Cl1 F4 K2 La1 [P4/mmm] | PBEsol, Reuss's bound at 300 K | Reuss lower bound on the bulk modulus at T = 300 K from GGA-PBEsol: 30 GPa
ordered Ba$_{0.5}$Sr$_{0.5}$HI [P4mm] | r²SCAN | atomic volume: 28 Å³/atom
Pd2 Pr1 Si2 [I4/mmm] | r²SCAN | formation energy: -1.0 eV atom⁻¹
B6 Cr2 Th1 [Immm] | r²SCAN | mass density: 7.84 g cm⁻³ | E$_{compound}$ − E$_{competing}$ phases: -5 meV/atom | cohesion energy: 6.12 eV atom⁻¹ | electronic DOS g(E$_{F}$): 0.29 per eV per atom
Cd5 Cs4 Cu3 Sb15 [R3] | r²SCAN | electronic part of the relative permittivity (ε$_{el}$): 15.04
ordered Cs$_{0.75}$Na$_{0.25}$Ge [Cmcm] | r²SCAN | atomic volume: 36 Å³/atom
O3 Sr1 Ti1 [R3m] | r²SCAN (remark: without LO-TO splitting) | top zone-centre optical mode: 550 1/cm [experimental value: O3 Sr1 Ti1 (cubic perovskite, Pm-3m): highest zone-centre phonon 546 cm⁻¹ (earlier experimental reports)]
Sb2 Se3 [R3m] | rev-vdW-DF2 | formation energy: -0.2 eV atom⁻¹ [experimental value: Sb2 Se3 (Pnma): formation enthalpy -127.9 kJ/mol, or -0.2651 eV/atom (powder, 298.15 K, direct-synthesis block calorimetry)]
Hf1 I1 N1 [P2$_{1}$/m] | r2SCAN+D4 | theoretical electronic band gap: 2.5 eV
NaAg3O2 [Ibam] | r²SCAN | atomic volume: 16 Å³/atom [experimental value: volume 16.00 Å³/atom (diffraction)]
Hf4 Ni1 P2 Te2 [P$\bar{3}$m1] | r2SCAN+rVV10, from the optical spectrum | conduction-electron plasma energy: 2.72 eV
zinc-blende CdSe | r2SCAN+rVV10 | net spin moment: 0.0 μ_B/atom
Au1 Bi1 Na2 [Cmcm] | r2SCAN+rVV10 | formation energy: -0.4 eV atom⁻¹
Ni1 Sb1 Sr1 [P$\bar{6}$m2] | PBEsol | ω$_{ln}$: 11.6 meV | product λ⟨ω²⟩ of EPC constant and mean square phonon frequency: 61 meV²
Ag2 Ca1 Si2 [I4/mmm] | PBE | atomic volume: 19 Å³/atom
Al4 C1 S4 [I$\bar{4}$] | r²SCAN | net spin moment: 0.0 μ_B/atom
As1 Hf1 I1 [Pmmn] | HSE06+D3 | atomic volume: 28 Å³/atom
ordered Sn$_{0.5}$Si$_{0.5}$O$_{2}$ [I4$_{1}$/a] | r²SCAN | net spin moment: 0.0 μ_B/atom
antiperovskite Fe$_{3}$RhN | r²SCAN | RMS Fermi velocity v$_{F}$,rms: 2.82 10⁵ m/s | difference in squared plasma frequency (majority spin minus minority spin): -1.1 eV²
Cd1 Mg2 [Pnma] | r²SCAN | width of the energy window where the principal components of Re ε differ in sign: 0.00 eV | C*: 1 | CIELAB lightness: 95 | a*: 0.00 | b* (yellowness/blueness): -1 | lowest principal plasma energy: 4.84 eV
B4 Co4 La1 [P4$_{2}$/n] | r²SCAN | atomic volume: 11 Å³/atom
CaZnGa [Imm2] | r²SCAN | formation energy: -0.5 eV atom⁻¹
Na1 Pd1 Sb1 [Cmcm] | PBEsol | electrical resistivity at 300 K: 150 μΩ·cm
I4 O3 Tl2 [P$\bar{1}$] | r2SCAN+rVV10 | formation energy: -0.4 eV atom⁻¹
As1 Pb4 Se3 [R$\bar{3}$m] | linear response in PBEsol | total EPC strength: 0.81
Cl1 Li1 O2 [P4$_{2}$/ncm] | r2SCAN+rVV10 | atomic volume: 14 Å³/atom [experimental value: volume 14.35 Å³/atom (293 K, diffraction)]
BiSbBr2 [C2/m] | r2SCAN+rVV10 | formation energy: -0.5 eV atom⁻¹
Na1 O9 W3 [Pmmm] | r2SCAN+rVV10 | net spin moment: 0.0 μ_B/atom
Ir1 Pb2 Zr6 [P$\bar{6}$2m] | r²SCAN | net spin moment: 0.0 μ_B/atom
Rb3Au3Sb2 [R-3m] | r2SCAN+rVV10 | low-frequency dielectric constant: 14
Cs2 O6 S2 [P6$_{3}$mc] | r2SCAN+rVV10 | net spin moment: 0.0 μ_B/atom
LiCaAl [Pnma] | r²SCAN | net spin moment: 0.0 μ_B/atom